DFT results

[WC] hexagonal Li3P: reciprocal of the direction-averaged inverse hole effective mass = 0.651 m0
[DFT-LDA] IrCuAl (space group #216): average DOS within approximately ±0.2 eV of the Fermi level = 0.442 states/eV per atom, average band velocity magnitude at EF = 5.034 10⁵ m/s
[DFT (PBEsol)] MgO (space group Fm-3m) (remark: without LO-TO splitting): top zone-centre optical mode = 393 cm^-1 [experimental value: highest zone-centre phonon 401 cm⁻¹ (rocksalt, powder, IR absorption)]
[PET-OMAD-S (machine-learned potential)] rock-salt BaO (space group #225), at 1.5 GPa: polycrystalline P-wave velocity = 4.581 km s⁻¹, aggregate shear-wave velocity VS = 2.512 km s⁻¹, elastic Debye temperature θD = 304.7 K [experimental value: BaO (rock salt, Fm-3m) at ambient pressure: longitudinal speed of sound 4.528 km/s (296 K, adiabatic, Hill average of single-crystal constants, ultrasonic pulse), transverse speed of sound 2.476 km/s (296 K, adiabatic, Hill average of single-crystal constants, ultrasonic pulse), Debye temperature 290.9 K (298 K, from elastic constants, Hill average of single-crystal elastic constants, ultrasonic pulse)]
[DFT (PBE)] WRuGe2 (space group Fm-3m) (remark: without LO-TO splitting): top zone-centre optical mode = 201 cm^-1
[optB88-vdW] fluorite-type AuIn2, at 1 GPa: average DOS within approximately ±0.2 eV of the Fermi level = 0.342 states/eV per atom, average band velocity magnitude at EF = 11.85 10⁵ m/s
[r2SCAN meta-GGA] AlBN2 (space group #115): computed Eg (direct) = 3.650 eV
[DFT-LDA] NaCl-type CaS, +1.6% biaxial strain in the (111) plane, other dimensions held: computed Eg (direct) = 2.871 eV [experimental value: unstrained CaS (NaCl type, Fm-3m): smallest direct gap 5.34 eV (single crystal, 2 K, direct gap at X point)]
[DFT (PBE)] zinc-blende ZnS (space group #216), +1.6% biaxial strain in the (001) plane: effective mass of electrons = 0.18 m0 [experimental value: unstrained ZnS (cubic, F-43m): electron mass 0.34 m_e]
[DFT (PBEsol)] Ba2N (space group R-3m): average volume per atom = 33.3 Å³/atom [experimental value: volume 35.03 Å³/atom (293 K, diffraction)]
[DFT (PBEsol)] Sc2GaN3 (space group P-3m1), on the lattice of Sc2InN3: average nearest-neighbor distance ⟨dNN⟩ = 2.255 angstrom, average distance from the Ga site to its 6 nearest neighbors = 2.232 angstrom
[DFT (PBEsol)] Zr4CN3 (space group #123): average DOS within approximately ±0.2 eV of the Fermi level = 0.313 states/eV per atom
[HSE06@PBE] cubic perovskite RbMgF3: computed Eg (direct) = 9.633 eV
[DFT (PBEsol)] CsCl-type CoAl, -1.5% biaxial strain in the (001) plane, other dimensions held: average nearest-neighbor distance ⟨dNN⟩ = 2.420 angstrom, min. Co–1NN distance = 2.420 angstrom, maximum distance from Co to its first-shell neighbors = 2.420 angstrom
[DFT (PBE)] Al2AsSb (space group P-4m2), +2% biaxial strain in the (001) plane, other dimensions held (remark: without LO-TO splitting): top zone-centre optical mode = 335 cm^-1
[r2SCAN meta-GGA] AgAl (space group P-3m1): average band velocity magnitude at EF = 8.705 10⁵ m/s